| Compound | Symmetry | Case | Functional | Remark | Result | experiment |
|---|---|---|---|---|---|---|
| TiSnBa₂O₆ | Fm3̄m, #225 | -1.5% uniaxial strain along [110] | rigid-ion Morse (force field) | - | strain-induced change in total energy 2.277 meV/atom; uniaxial stress (+ tensile, − compressive) -3.671 GPa | - |
| PdAuCu3 | C2/c | - | PBEsol | - | E_form -0.09 eV per atom | - |
| Sr8CuN4 | R-3m | - | PET-OMAD-S (machine-learned potential) | - | elastic constant C44 7.75 GPa; VRH Poisson's ratio 0.273; aggregate compressional wave velocity V_P 3.389 km/s; transverse wave speed c_T in a polycrystalline solid 1.895 km/s; Debye characteristic temperature from elastic data 208.8 K | - |
| FeCo | Pmma, #51 | - | r2SCAN | not the ground state | electronic density of states near the Fermi level (within about 0.2 eV) 0.968 states/eV per atom; avg. Fermi velocity v_F 2.655 10⁵ m/s; degree of spin polarisation around E_F -76.81 %; maximum atom-resolved spin moment 2.853 μ_B | FeCo (Pm-3m): ordered moment = 2.8 μB (for Fe, ordered alloy, approximate, neutron diffraction and magnetization) |
| TiPt2Al5 | I4/mmm | -1.2% uniaxial strain along [100] | r2SCAN | - | c 14.93 Å; calculated density 7.908 g cm⁻³; mean NN distance 2.596 Å; shortest Pt nearest-neighbour distance 2.518 Å; distance from platinum to the furthest atom in its first coordination sphere 2.871 Å; average lateral strain 0.312 % | - |
| lithium gallium selenide | P4̄m2, #115 | - | SevenNet-0 (machine-learned potential) | - | bulk modulus 34 GPa | - |
| MnCu₂Pt₂ | R3̄m, #166 | - | PBEsol | not the ground state | electronic density of states near the Fermi level (within about 0.2 eV) 0.776 states/eV per atom; degree of spin polarisation around E_F -26.42 %; Hill shear modulus 75.36 GPa; polycrystalline Young's modulus (Hill) 199.3 GPa; elastic constant C11 316.3 GPa; elastic constant C12 110.3 GPa | - |
| Al3B4N7 | R3m | +0.5% uniaxial strain along [11-20] | PBEsol | - | hole conductivity effective mass (directional harmonic mean) 0.950 m_e; strain-induced change in total energy 0.222 meV/atom; uniaxial stress (+ tensile, − compressive) 2.002 GPa | - |
| AlCo₃WHf₂Ge₂ | Pm, #6 | - | HSE03 | - | calculated VBM–CBM gap 0.00 eV | - |
| LaLiS₂ | R3̄m, #166 | - | MACE-MPA-0+D3(BJ) (machine-learned potential) | - | bulk modulus 46 GPa | - |
| RbIF₆ | R3̄m, #166 | - | HSE06 | - | average electron effective mass 2.36 m_e | - |
| TiRhCoPb | R3m | - | PET-OMat-S (machine-learned potential) | - | Hill shear modulus 39.07 GPa; polycrystalline Young's modulus (Hill) 107.6 GPa; elastic constant C11 205.8 GPa; elastic constant C12 120.0 GPa; elastic constant C13 111.0 GPa; elastic constant C33 213.6 GPa | - |
| TiSiP | P4/nmm, #129 | +1.5% uniaxial strain along [110] | TPSS | - | calculated VBM–CBM gap 0.00 eV | - |
| SnLa₃N₂ | I4/mmm, #139 | at 3 GPa | AM05 | - | atomic volume 23.4 A^3/atom | - |
| cubic RbCdF3 | Pm-3m | - | LDA | - | calculated VBM–CBM gap 2.87 eV | - |
| FePt3 | Cmcm | - | PET-OMat-S (machine-learned potential) | not the ground state | atomic volume 14.9 A^3/atom | FePt3 (Pm-3m): volume = 14.42 Å³/atom (diffraction) |